DFT results

[r²SCAN] maucherite As8Ni11: free-carrier plasma frequency = 1.85 eV, RMS Fermi velocity = 1.88 ×10⁵ m/s, figure of merit ρ0λ = 29.4 ×10⁻¹⁶ Ω m², lowest Drude plasma frequency = 1.06 eV, maximum Drude plasma frequency = 2.14 eV, resistivity scaling figure of merit ρλ for the best axis = 22.8 ×10⁻¹⁶ Ω m²
[r²SCAN] KY(SO4)2 (R-3): mean Bader effective charge QB of K = 0.91 e, mean Bader effective charge QB of Y = 2.39 e, mean Bader effective charge QB of S = 4.09 e, mean Bader effective charge QB of O = -1.44 e
[r²SCAN] tetragonal Fe3Pt (#139): mean atomic volume = 13.1 Å³ per atom; vs lab value: Fe3Pt (Pm-3m): volume 14.49 Å³/atom (diffraction)
[r²SCAN] orthorhombic SiSr2Zn (#38): magnetization M = 0.06 μB per atom
[r²SCAN+rVV10] triclinic C3H3N7O3 (#2): N 2p electron count per atom (filled states) = 3.0, occupied N 2p band center relative to the valence band maximum = -5.17 eV
[r²SCAN] cubic F6HfZn (#225): elastic constant C11 = 195 GPa, elastic constant C12 = 40.4 GPa, elastic constant C44 = 18.4 GPa
[r²SCAN+U] orthorhombic CoF5Rb2 (#47): EFG Vzz (Co) = 20.2 ×10²¹ V/m², EFG asymmetry parameter η at the Co site = 0.60, Co quadrupolar coupling magnitude = 205 MHz, frequency of the uppermost Co NQR line = 42.3 MHz
[r²SCAN] Rh2Zn5Ga (Pbam): Rh 4d electron count per atom (filled states) = 8.7, occupied Rh 4d band center relative to the Fermi level = -2.71 eV, Zn 3d electron count per atom (filled states) = 10, occupied Zn 3d band center relative to the Fermi level = -7.83 eV, Ga 4s electron count per atom (filled states) = 1.3, occupied Ga 4s band center relative to the Fermi level = -7.63 eV
[r²SCAN+rVV10] CsTlIn2I8 (R-3): mean atomic volume = 45.9 Å³ per atom
[r²SCAN] ScHfSi4 (Amm2): unscreened Drude plasma frequency ħω_p = 4.32 eV, unscreened plasma energy (minimum over polarisation directions) = 2.93 eV, lowest volume plasmon energy Ep = 18.27 eV, absorptance averaged over the solar spectrum in the opaque limit = 43 %, visible light transmittance of a 10 nm film = 20 %, width of the hyperbolic region = 0.00 eV
[r²SCAN+rVV10] monoclinic LaSb3Se6 (#11), 121Sb Mössbauer spectrum: average isomer shift relative to InSb = -6.34 mm/s
[r²SCAN] tetragonal Ru2Si2Th (#139): Si 3p electron count per atom (filled states) = 2.7, occupied Si 3p band center relative to the Fermi level = -3.61 eV
[r²SCAN] rhombohedral Mg3Pd2 (#148): mean atoms-in-molecules (AIM) basin volume for Mg = 7.0 Å^3, mean atoms-in-molecules (AIM) basin volume for Pd = 34.4 Å^3
[r²SCAN] tetragonal AgAuSn2Sr (#119): EFG Vzz (Sr) = 0.49 ×10²¹ V/m², EFG asymmetry parameter η at the Sr site = 0.00, Sr quadrupolar coupling magnitude = 3.64 MHz, frequency of the uppermost Sr NQR line = 0.607 MHz, EFG Vzz (Ag) = -1.95 ×10²¹ V/m², EFG asymmetry parameter η at the Ag site = 0.00
[r²SCAN] LaNiSb (I41md): theoretical SOC-corrected band gap = 0.00 eV
[r²SCAN+rVV10] orthorhombic GeTaTe4 (#36): mean atomic volume = 28.3 Å³ per atom